{"compound": "cadmium gallium hafnium oxide CdGa₂HfO₆", "space_group": "P3̄m1", "system": "(112̄0)-oriented surface, t_film = 5.1 Å", "method": "HISS", "theoretical smallest direct gap [eV]": 4.481}
{"compound": "ordered Mg₀.₂Cd₀.₈O", "space_group": "I4̄", "system": "(1 0 0)-oriented surface, t_film = 7.8 Å", "method": "r2SCAN meta-GGA", "theoretical smallest direct gap [eV]": 0.462}
{"compound": "indium gallium sulfide InGaS₃", "space_group": "Cmc2₁", "system": "2D slab, number of layers: 2", "method": "LAK", "theoretical smallest direct gap [eV]": 3.023, "experiment": "bulk InGaS3 (P61): band gap = 2.73 eV (imaging spectroscopic ellipsometry)"}
{"compound": "Al1 As2 B2 P1", "space_group": "Imm2", "system": "(1 0 0)-oriented surface, t_film = 7.0 Å", "method": "GW (G₀W₀@PBEsol)", "theoretical smallest direct gap [eV]": 1.480}
{"compound": "InAl5As6", "space_group": "C2", "method": "HSEsol", "theoretical smallest direct gap [eV]": 2.065, "hole mass (harmonic mean over directions) [m_e]": 0.236}
{"compound": "rubidium yttrium scandium sulfide Rb₂YScS₄", "system": "slab model of the (112̄0) surface, roughly 8 angstroms thick", "method": "HSE12", "theoretical smallest direct gap [eV]": 3.651}
{"compound": "cesium silver sulfide CsAgS₃", "space_group": "C2/c", "system": "(0 1 0)-oriented surface, t_film = 12.9 Å", "method": "HSE06 hybrid DFT", "theoretical smallest direct gap [eV]": 2.689}
{"compound": "ordered Mg₀.₂Zn₀.₈S₀.₈Te₀.₂", "space_group": "R3m", "method": "r2SCAN meta-GGA", "theoretical smallest direct gap [eV]": 0.855}
{"compound": "BaSrSi", "space_group": "F-43m", "method": "HSE06 hybrid DFT", "theoretical smallest direct gap [eV]": 0.584}
{"compound": "ordered Ga₀.₄Al₀.₆N", "space_group": "I4/mmm", "system": "(1 1 0)-oriented surface, t_film = 8.2 Å", "method": "HSE03", "theoretical smallest direct gap [eV]": 3.033, "experiment": "Ga0.4Al0.6N (alloy, P63mc): band gap = 5.0 eV (film, 10 K, band-edge photoluminescence peak)"}
{"compound": "indium gallium aluminum nitride InGa₃Al₂N₆", "space_group": "P31m", "method": "N12-SX", "theoretical smallest direct gap [eV]": 3.622, "hole mass (harmonic mean over directions) [m_e]": 0.594}
{"compound": "CdGa2GeO6", "space_group": "C2/c", "method": "PBEsol+D3(BJ)", "theoretical smallest direct gap [eV]": 1.782}
{"compound": "Al2O3", "space_group": "C2/c", "method": "HSEsol", "theoretical smallest direct gap [eV]": 6.442, "experiment": "Al2O3 (α, R-3c): band gap = 8.8 eV (300 K)"}
{"compound": "CdGeN₂ (cadmium germanium nitride)", "space_group": "I4̄2d", "system": "(1 1 0)-oriented surface, t_film = 5.2 Å", "method": "DFT (PBEsol)", "theoretical smallest direct gap [eV]": 1.150}
{"compound": "yttrium scandium nitride Y₂ScN₃", "space_group": "P3̄m1", "system": "(112̄0)-oriented surface, t_film = 10.0 Å", "method": "r2SCAN+SOC", "theoretical smallest direct gap [eV]": 1.130}
{"compound": "CrP₄ (chromium tetraphosphide)", "space_group": "C2/c", "method": "HISS", "remark": "doubtful", "theoretical smallest direct gap [eV]": 0.869}
{"compound": "hafnium tin sulfide Hf₂SnS₆", "space_group": "P3̄1m", "system": "2D slab, number of layers: 2", "method": "HSE06+D3", "theoretical smallest direct gap [eV]": 2.061, "hole mass (harmonic mean over directions) [m_e]": 0.341}
{"compound": "InGa2Al3P6", "space_group": "C2", "method": "HSE06 hybrid DFT", "theoretical smallest direct gap [eV]": 2.404, "hole mass (harmonic mean over directions) [m_e]": 0.298}
{"compound": "Ca2AuO2Br", "space_group": "R-3m", "system": "(11-20) surface, 5.7 Å film", "method": "WC", "theoretical smallest direct gap [eV]": 2.433}
{"compound": "cesium indium bromide CsInBr₃", "space_group": "P1̄", "system": "(0 1 0)-oriented surface, t_film = 15.0 Å", "method": "DFT-LDA", "theoretical smallest direct gap [eV]": 2.694}
{"compound": "ordered Mg₀.₅Zn₀.₅S", "space_group": "P3m1", "system": "(112̄0)-oriented surface, t_film = 3.9 Å", "method": "HSE12", "theoretical smallest direct gap [eV]": 4.788}
{"compound": "CuAlSe2", "space_group": "R3m", "system": "(11-20) surface, 7.9 Å film", "method": "HSEsol", "theoretical smallest direct gap [eV]": 2.302, "experiment": "bulk CuAlSe2 (chalcopyrite, I-42d): band gap = 2.7 eV (298 K)"}
{"compound": "Br6 Ge1 Rb1 Sb1", "space_group": "P312", "system": "(112̄0)-oriented surface, t_film = 3.6 Å", "method": "DFT (PBEsol)", "theoretical smallest direct gap [eV]": 2.262}
{"compound": "CuHg2InSe4", "space_group": "Cm", "system": "(010) surface, 4.2 Å film", "method": "HSE06 hybrid DFT", "theoretical smallest direct gap [eV]": 2.177}
{"compound": "BaSO4", "space_group": "Pnma", "system": "(001) surface, 10.7 Å film", "method": "DFT-LDA", "theoretical smallest direct gap [eV]": 5.564}
{"compound": "Ac1 O1 P1 Zn1", "space_group": "P4/nmm", "system": "(1 0 0)-oriented surface, t_film = 6.1 Å", "method": "r2SCAN+D3(BJ)", "theoretical smallest direct gap [eV]": 1.138}
{"compound": "Na2PtS2", "space_group": "Immm", "system": "(010) surface, 16.5 Å film", "method": "HISS+SOC", "theoretical smallest direct gap [eV]": 2.057}
{"compound": "PbO₂ (plumbic oxide)", "space_group": "C2/m", "system": "(0 0 1)-oriented surface, t_film = 8.4 Å", "method": "HISS", "theoretical smallest direct gap [eV]": 1.641}
{"compound": "Pb₂O₃ (dilead trioxide)", "space_group": "Pnma", "method": "r2SCAN+rVV10", "theoretical smallest direct gap [eV]": 0.798}
{"compound": "Zn2SiO4", "space_group": "I-42m", "system": "(101) surface, 12.1 Å film", "method": "HSE06 hybrid DFT", "theoretical smallest direct gap [eV]": 4.725, "experiment": "bulk Zn2SiO4 (willemite, R-3): band gap = 5.4 eV"}
{"compound": "WMoS3Se", "space_group": "Pmc21", "system": "sheet, 2 layers", "method": "mTASK", "theoretical smallest direct gap [eV]": 1.571}
{"compound": "rubidium palladium hydride Rb₂PdH₄", "space_group": "P4₂/mnm", "system": "(1 0 0)-oriented surface, t_film = 5.8 Å", "method": "HSE06 hybrid DFT", "theoretical smallest direct gap [eV]": 4.100}